{"formula": "Zn2PN3", "sg": "Cmc21", "xc": "r2SCAN0", "formation energy [eV/atom]": -0.62}
{"formula": "wurtzite GaN", "sg": "P63mc", "case": "on the r2SCAN structure", "xc": "G0W0@PBE", "calculated least direct gap [eV]": 3.27, "lab value": "band gap = 3.4 eV (hexagonal)"}
{"formula": "B27 FeB", "xc": "r2SCAN0", "volume [Å³/atom]": 8.9, "lab value": "volume = 8.23 Å³/atom (300 K, diffraction)"}
{"formula": "fcc Au", "xc": "HSE06", "volume [Å³/atom]": 17.6, "lab value": "volume = 16.88 Å³/atom (293 K, diffraction)"}
{"formula": "Yb", "sg": "Fm-3m", "xc": "AM05", "lattice constant a [Å]": 5.103, "lab value": "a = 5.46 Å (fcc, 298 K)"}
{"formula": "defect chalcopyrite HgGa2S4", "sg": "I-4", "xc": "HSE06", "formation energy [eV/atom]": -0.66}
{"formula": "Ca₅B₃O₉F", "sg": "Cm", "xc": "PBEsol", "calculated band gap [eV]": 4.29}
{"formula": "filled skutterudite Os₄CeP₁₂", "xc": "HSE06+D3", "spin moment of Ce [μB]": 0.87}
{"formula": "B4 ZnO", "case": "r²SCAN-relaxed geometry", "xc": "HISS", "calculated band gap [eV]": 3.45, "lab value": "band gap = 3.3 eV (hexagonal)"}
{"formula": "ErBiW2O9", "sg": "Pnma", "xc": "vdW-DF3-opt2", "volume [Å³/atom]": 13.6, "lab value": "volume = 13.79 Å³/atom (293 K, diffraction)"}
{"formula": "cubic Lu₂O₃", "xc": "vdW-DF2", "bulk modulus [GPa]": 140, "lab value": "bulk modulus = 161 GPa (powder, sonic resonance)"}
{"formula": "MAX-phase V₂GeC", "xc": "LDA", "magnetic moment [μB/atom]": 0.00}
{"formula": "CaTe2O5", "sg": "P21/c", "xc": "r2SCAN+rVV10", "cohesive energy [eV per atom]": 4.49}
{"formula": "δ-NaAsSe₂", "xc": "r2SCANh", "calculated band gap [eV]": 1.82, "lab value": "NaAsSe2 (Pc): band gap = 1.75 eV (powder, optical absorption edge)"}
{"formula": "rock salt BaS", "xc": "B3LYP", "remark": "of the electrons alone, at long wavelengths", "refractive index": 2.04, "birefringence": 0.000, "lab value": "refractive index = 2.075 (long-wavelength limit, n infinity)"}
{"formula": "TaAgO₃", "sg": "R3c", "xc": "PBEsol", "calculated least direct gap [eV]": 1.87}
{"formula": "Tl₂Te₃", "sg": "Cc", "xc": "r2SCAN+rVV10", "lattice constant a [Å]": 12.005, "lattice constant b [Å]": 6.732, "lattice constant c [Å]": 10.298, "cell angle β [degrees]": 123.00}
{"formula": "cubic BaF2", "sg": "Fm-3m", "xc": "optB88-vdW", "remark": "without LO-TO splitting", "highest zone-center phonon [cm-1]": 245, "lab value": "highest zone-centre phonon = 240.9 cm⁻¹ (fluorite, single crystal, 300 K, Raman spectroscopy)"}
{"formula": "dolomite (CaMgC₂O₆)", "xc": "HSE06, Reuss's bound, as under hydrostatic pressure", "bulk modulus [GPa]": 90, "lab value": "bulk modulus = 94.9 GPa (dolomite, single crystal, 298 K, adiabatic)"}
{"formula": "hexagonal La2O3", "sg": "P-3m1", "xc": "rev-vdW-DF2", "elastic constant C33 [GPa]": 131, "elastic constant C44 [GPa]": 63.8, "elastic constant C66 [GPa]": 41.4}
{"formula": "BeLi₂F₄", "sg": "R-3", "xc": "r2SCAN0", "formation energy [eV/atom]": -3.42, "lab value": "formation enthalpy = -2273.6 kJ/mol, or -3.3663 eV/atom (phenacite type, 298.15 K, derived from calorimetric enthalpies of mixing)"}
{"formula": "rock salt LiCl", "case": "r²SCAN-relaxed geometry", "xc": "B3LYP", "calculated band gap [eV]": 8.21, "lab value": "band gap = 9.4 eV (rock salt, mostly low-temperature values)"}
{"formula": "Pr₂Te₄O₁₁", "sg": "C2/c", "xc": "r2SCAN", "volume [Å³/atom]": 15.7, "lab value": "volume = 14.89 Å³/atom (diffraction)"}
{"formula": "C15 Ir₂Gd", "xc": "r2SCAN+D3", "formation energy [eV/atom]": -0.84, "lab value": "formation enthalpy = -210 kJ/mol (powder, direct synthesis calorimetry)"}
{"formula": "BeTe", "sg": "F-43m", "xc": "HSE06", "calculated band gap [eV]": 2.65, "lab value": "band gap = 2.8 eV (indirect)"}
{"formula": "orthorhombic CrSmO₃", "xc": "B3LYP", "remark": "4f levels left out", "calculated least direct gap [eV]": 4.54}
{"formula": "shandite-type Sn₂Co₃S₂", "xc": "revPBE", "spin moment of Co [μB]": 0.37, "lab value": "ordered moment = 0.3 μB (rhombohedral shandite, for Co, earlier transport measurements as cited)"}
{"formula": "Ta₂K₃AsS₁₁", "sg": "Cc", "xc": "rVV10", "formation energy [eV/atom]": -0.89}
{"formula": "HgCl₂", "sg": "Pnma", "case": "r2SCAN+rVV10 optimized structure", "xc": "G0W0@PBE", "calculated band gap [eV]": 4.82, "lab value": "band gap = 4.4 eV"}
{"formula": "CuPbAsS₃", "sg": "Pmn2₁", "xc": "BEEF-vdW", "formation energy [eV/atom]": -0.33}
{"formula": "YB₆", "sg": "Pm-3m", "xc": "rVV10", "elastic constant C33 [GPa]": 453, "elastic constant C44 [GPa]": 34.3, "elastic constant C66 [GPa]": 34.3}
{"formula": "In₂SrAs₂", "sg": "P6₃/mmc", "xc": "HSEsol", "isotropic shear modulus [GPa]": 34.8, "isotropic Young's modulus [GPa]": 85.8, "isotropic Poisson's ratio": 0.234, "elastic constant C11 [GPa]": 103, "elastic constant C12 [GPa]": 30.0, "elastic constant C13 [GPa]": 29.8}